Computed values

Q: What does PBEsol give for Cu4Ni (P42/m)?
A: The volume is 11 Å³ per atom.

Task: estimate the MACE-MPA-0 (machine-learned potential) result for BiGaIn6 (P4/mmm) ((100) biaxial strain, ε = +1.5%).
Answer: volume 27 Å³ per atom

Q: What does PBEsol give for Pb2CuLiCl6 (R3)?
A: The conduction-band effective mass is 1.16 m₀.

Q: What does r2SCAN+SOC give for AlAgPtRh (F-43m) (under 15 GPa)?
A: The volume is 14 Å³ per atom.

Task: estimate the HSE06 result for TlRuCrO6 (P-31c) (remark: doubtful).
Answer: largest atomic spin magnetic moment 2.077 μB

Q: What does LDA give for Ga2W3Nb3 (R32) ((11-20) biaxial strain, ε = +1.5%)?
A: The DOS within ~0.2 eV of E_F is 1.017 states/eV per atom.

Task: estimate the r2SCAN+rVV10 result for RuTiZrPb3O9 (Amm2) ((100) biaxial strain, ε = +2.4%).
Answer: net spin moment 0.1 μB/atom

Task: estimate the r2SCAN result for GeSi4C (Imm2) (+2.4% [010] uniaxial strain, lateral dimensions fixed).
Answer: DOS within ~0.2 eV of E_F 0.015 states/eV per atom, E_strained − E_unstrained 7.625 meV/atom and σ (uniaxial, tension positive) 5.887 GPa

Q: What does HSE12s give for Al5CoRu5Nb (I-4m2) (under 9 GPa)?
A: The calculated energy gap is 0.0 eV.

Q: What does r2SCAN give for Al2Ni3Co (Pmmm) (moments aligned ↑↑↓)?
A: The net spin moment is 0.1 μB/atom.

Q: What does GAM give for Al2Pd5Mg (I4/mmm)?
A: The volume is 15 Å³ per atom.

Task: estimate the r2SCAN result for Ga5PAs4 (Imm2) (+3% biaxial (001) strain at constant perpendicular cell length).
Answer: average nearest-neighbor distance 2.464 Å, min. P–1NN distance 2.413 Å and maximum first-shell bond length around phosphorus 2.446 Å

Task: estimate the PBEsol result for PtFeO3 (Cmmm).
Answer: reflectivity R(λ = 589 nm) 35.03 %, n(589 nm) 3.054, extinction coefficient at 589 nm 1.538, n(193 nm) 1.800 and extinction coefficient at 193 nm 1.534

Task: estimate the PBEsol result for NiCoIr6 (C2/m) (spiral order, spins rotating in 120° steps).
Answer: average nearest-neighbor distance 2.642 Å

Task: estimate the PET-OMat-S (machine-learned potential) result for Cu4ZnSn (P-1).
Answer: volume 14 Å³ per atom

Task: estimate the r2SCAN+rVV10 result for Nb2SSeTe2 (P3m1).
Answer: volume 24 Å³ per atom

Q: What does WC give for Ti7C2N5 (C2/m) (under 12 GPa)?
A: The calculated energy gap is 0.0 eV.

Q: What does PBEsol give for beta-lithium nitride (under +3% shear between [11-20] and [1-100])?
A: The calculated energy gap is 1.1 eV.
In the lab, unstrained Li3N (hexagonal alpha-Li3N, P6/mmm) shows a band gap of 2.18 eV (single crystal, optical measurement).

Q: What does r2SCAN+rVV10 give for AlNiCl6 (C2/m) ((100) biaxial strain, ε = +4.5%)?
A: The maximum first-shell bond length around nickel is 2.388 Å and the ε_⊥ (normal to the (100) plane) is -1.974 %.

Q: What does HSE06 give for Mg7P3 (P63mc)?
A: The volume is 20 Å³ per atom.

Q: What does SevenNet-l3i5 (machine-learned potential) give for NbGd3O7 (C2221) (under 15 GPa)?
A: The volume is 13 Å³ per atom.

Task: estimate the vdW-DF-C09 result for In8P3Sb5 (Cm) (54% unlike-species pairs, Cm ordering).
Answer: calculated energy gap 0.0 eV

Task: estimate the HLE17 result for strontium iron niobate (Fm-3m).
Answer: largest atomic spin magnetic moment 4.038 μB

Task: estimate the HSE06+D3(BJ) result for C5H6N2O5 (P-1) (+2.4% biaxial strain in the (001) plane).
Answer: calculated energy gap 3.6 eV

Task: estimate the PBEsol result for VYNO (P4/mmm).
Answer: volume 12 Å³ per atom

Q: What does GAM give for SnSi5 (R32)?
A: The transverse sound velocity v_t of the polycrystalline aggregate is 4.221 km s⁻¹ and the Debye temperature Θ_D from the average sound velocity is 495.3 K.

Q: What does HSE06 give for LiTlTiF6 (P312) (+3% biaxial strain in the (0001) plane)?
A: The ε_⊥ (normal to the (0001) plane) is -2.341 %.

Task: estimate the SevenNet-0 (machine-learned potential) result for NiCr3Si4 (R3).
Answer: volume 12 Å³ per atom

Q: What does r2SCAN give for Ni2PdRuB2 (Fmm2) ((010) biaxial strain, ε = -1.6%)?
A: The a-axis lattice constant is 4.419 Å, the lattice parameter b is 7.447 Å, the lattice parameter c is 7.238 Å, the density is 9.662 g/cm3, the average nearest-neighbor distance is 2.191 Å and the min. Pd–1NN distance is 2.268 Å.

Q: What does mBEEF give for Ba3IrO6 (C2/m)?
A: The conduction-band effective mass is 0.88 m₀.

Task: estimate the PBEsol+DMFT result for MnCo (P-3m1).
Answer: largest local d moment surviving at long times in the paramagnet 2.838 μB and largest equal-time local magnetic moment of any d shell 3.194 μB

Task: estimate the r2SCAN result for MgHfPtZn (P42/mmc).
Answer: DOS within ~0.2 eV of E_F 0.432 states/eV per atom